DFT results

## Pd1 Sn3 Sr2 (Cm)
r2SCAN results
volume: 28 Å³ per atom

## Na2BaSnO4 (I-42m)
r2SCAN results
volume: 16 Å³ per atom

## KAlH4 (Pnma)
r2SCAN results
volume: 15 Å³ per atom
measured: volume = 16.02 Å³/atom (diffraction)

## Ag1 Br6 K1 Y1 (C2)
r2SCAN+rVV10 results
volume: 34 Å³ per atom

## FeNiPdPt (I-4m2)
r2SCAN results
volume: 13 Å³ per atom

## Ag4 Ca1 F7 (P1̄)
r2SCAN results
volume: 15 Å³ per atom

## Rb2CeI4Br2 (C2/m)
r2SCAN+rVV10 results
volume: 41 Å³ per atom

## As1 F10 Nb1 (P1̄)
r2SCAN+rVV10 results
volume: 14 Å³ per atom